* Ta2CoAl3 [R-3m, no. 166], external pressure of 5 GPa: GGA-PBEsol computed electronic band gap 0.00 eV
* BaSrBi10 [C2/m, no. 12], shear strain of +4.5% between the [010] and [100] directions: HSE computed electronic band gap 0.00 eV
* WP [P-6m2, no. 187]: r²SCAN computed electronic band gap 0.00 eV [lab value: WP (Pnma): band gap = 0 eV (a metal, no gap)]
* MgInCu [P4/nmm]: AM05 computed electronic band gap 0.00 eV
* In2BP3 [I-4m2, no. 119], biaxially strained by -3.6% in the (001) plane: HSE computed electronic band gap 0.89 eV
* SrN3Br [P21/m]: r²SCAN+D3(BJ) computed electronic band gap 4.36 eV
* NaKSeS [P3m1]: WC computed electronic band gap 0.35 eV
* WSTe [R3m, no. 160], external pressure of 1.5 GPa: r²SCAN+D3(BJ) computed electronic band gap 0.66 eV
* Hg3Zn2Se5 [R3m, no. 160]: HSE computed electronic band gap 0.38 eV
* Tl2ZrCl4IBr [Cm, no. 8]: DSH computed electronic band gap 4.59 eV
* HfTaSe2Te2 [P2/m, no. 10]: HSE06+D3(BJ) computed electronic band gap 0.00 eV
* CsRb3Te2 [P-4m2, no. 115]: B3PW91 computed electronic band gap 2.99 eV
* TiAuNiAl [F-43m, no. 216]: GGA-PBEsol computed electronic band gap 0.00 eV
* Pt5Ag [Cmmm, no. 65], using the Pt5Cu cell parameters: HSE computed electronic band gap 0.00 eV
* HfNb2TaN4 [P3m1, no. 156], using the HfNb2VN4 cell parameters: HSE computed electronic band gap 0.00 eV
* Ge3Si [P3m1, no. 156], biaxially strained by -2% in the (0001) plane: GW (G0W0 from HSE06) computed electronic band gap 0.84 eV